Computed values

At the DFT (r2SCAN) level, the (111) surface plane of PtCu3 (space group Pm-3m, no. 221) shows a r2SCAN-calculated adsorption energy E_ads for H2O of -0.34 eV, a r2SCAN-calculated adsorption energy E_ads for NH3 of -0.80 eV and a H2O adsorption energy minus NH3 adsorption energy with the r2SCAN meta-GGA functional of 0.453 eV.

At the HSE06+D3 level, Cs2GeI4 (space group I4/mmm, no. 139) shows an atomic volume of 44.5 Å^3/atom.

According to DFT (r2SCAN), La2InTe (space group Cmcm, no. 63) has a rigidity modulus of 28 GPa and a Young's modulus of 70 GPa.

At the r2SCAN with spin-orbit coupling level, LiTaO2 (space group P6_3/mmc, no. 194) shows a spin splitting at the top of the valence band with the r2SCAN meta-GGA of 0.000 meV, a r2SCAN k-linear spin-splitting coefficient at the VBM of 0.00 eV Å, a r2SCAN Rashba fraction of the VBM spin texture of 0.00 %, a conduction-band-edge spin splitting calculated with r²SCAN of 0.000 meV and a CBM k-linear spin-splitting strength (r2SCAN+SOC) of 0.00 eV Å.

According to DFT (r2SCAN), tetradymite (Bi14Te13S8) has a r2SCAN electronic dielectric constant of 17.58.

At the DFT (r2SCAN) level, Cu2Hg3S4 (space group C2/c, no. 15) shows an atomic volume of 21.6 Å^3/atom.

At the r2SCAN+rVV10 level, the (10-1) surface plane of Cd2InBi5 (space group C2/m, no. 12) (remark: perhaps lowered by a distortion) shows a surface energy of 0.35 J m-2.

According to hybrid DFT (HSE06), Ba12Ru3VO28 (space group P1, no. 1) has a calculated minimum vertical gap between the valence and conduction bands of 0.49 eV.

At the r2SCAN+rVV10 level, LaCr4N4 (space group I4/m, no. 87) shows an E_form of -0.91 eV atom⁻¹.

At the hybrid DFT (HSE06) level, kesterite-type Cu2ZnSnS4 shows an atomic volume of 20.2 Å^3/atom. In the lab, Cu2ZnSnS4 (I-4) shows a volume of 20.02 Å³/atom (293 K, diffraction).

At the the study of doping limits (r2SCAN, against HSE06's band edges) level, Cd2BeO3 (space group Cmc2_1, no. 36) shows an n-type Fermi-level pinning position below the conduction band edge of -1.25 eV and a p-type doping limit above the VBM of 0.68 eV.

At the DFT (r2SCAN) level, IrCu (space group R-3m) shows an atomic volume of 13.1 Å^3/atom.

According to DFT (r2SCAN), Co4Ni15Ge (space group P4/mmm, no. 123) has an atomic volume of 10.7 Å^3/atom.

According to DFT (r2SCAN), Lu4InN3 (space group P63/mmc) has a calculated bandgap energy of 0.00 eV.

According to HSE06 with spin-orbit coupling where it matters, at 300 K, GaGeO3 (space group R-3) has an n-type DOS effective mass md* at the HSE06 level of 0.73 m_e.

At the RPBE level, the (101) surface of CuPS3 (space group P42/mnm) (remark: relaxed again to an a axis 8% longer than its try's) shows a H adsorption energy (RPBE) of 0.73 eV.

According to DFT (r2SCAN), the (102) surface plane of CeCu2Ge2 (space group I4/mmm, no. 139) has a surface energy of 1.22 J m-2.

According to DFT (r2SCAN), the (10-17) surface plane of Sc2N (space group R-3m, no. 166) has a surface energy of 1.48 J m-2.

According to DFT (r2SCAN), Ce3Cu3Sb4 (space group I-43d, no. 220) has an atomic volume of 23.6 Å^3/atom.

According to r2SCAN+rVV10, fluoborite (Mg3(BO3)F3) has an atomic volume of 10.3 Å^3/atom. As measured, it has a volume of 10.41 Å³/atom (diffraction).

According to r2SCAN+rVV10, Sr3Zn4Ge4 (space group Immm, no. 71) has a theoretical density of 5.59 g/cc, a formation energy with respect to competing phases of 5 meV per atom, a cohesion energy of 3.16 eV atom⁻¹ and an electronic DOS g(EF) of 0.26 per eV per atom.

According to DFT (r2SCAN), CaCu2Si2 (space group I4/mmm, no. 139) has a theoretical density of 4.63 g/cc, a formation energy with respect to competing phases of -35 meV per atom, a cohesion energy of 4.28 eV atom⁻¹ and an electronic DOS g(EF) of 0.29 per eV per atom.

According to DFT (r2SCAN), SrYAl3O7 (space group Cmm2, no. 35) has a magnetization M of 0.00 Bohr magnetons per atom.

According to DFT (r2SCAN), BaSnSb2 (space group I4/mcm) has an E_form of -0.66 eV atom⁻¹.

At the DFT (r2SCAN) level, CaRu2P2 (space group I4/mmm, no. 139) shows an atomic volume of 16.2 Å^3/atom.

At the DFT (r2SCAN) level, Tm3Al5O12 (space group Ia-3d) shows an E_form of -3.62 eV atom⁻¹.

According to DFT (r2SCAN), V2O3 (space group C2/c) has a K0 of 201 GPa. As measured, V2O3 (α-Al2O3 type (trigonal), R-3c) has a bulk modulus of 170.4 GPa (single crystal, 298 K, adiabatic, Hill average, ultrasonic pulse).

According to derived from HSE06, and from the study of doping limits (r2SCAN, against HSE06's band edges), RuSi2 (space group Cmce) has an energy difference between the n-type and p-type doping limits of 1.67 eV.

According to DFT (r2SCAN), MgGa2GeN4 (space group Pmn2_1, no. 31) has a calculated minimum vertical gap between the valence and conduction bands of 2.80 eV.

At the DFT (r2SCAN) level, DyCo2Ge2 (space group I4/mmm, no. 139) shows an atomic volume of 15.7 Å^3/atom.

According to DFT (r2SCAN), the (001) surface plane of Y2Co2Ge2C (space group C2/m, no. 12) has a carbon adsorption energy calculated with the r²SCAN functional of 3.601 eV, a r2SCAN-calculated adsorption energy E_ads for CH3 of 0.22 eV and a r2SCAN adsorption energy of C relative to that of CH3 of 3.38 eV.

At the DD-RSH-CAM with spin-orbit coupling level, Zn3BeS4 (space group R3m) shows a calculated bandgap energy of 4.51 eV.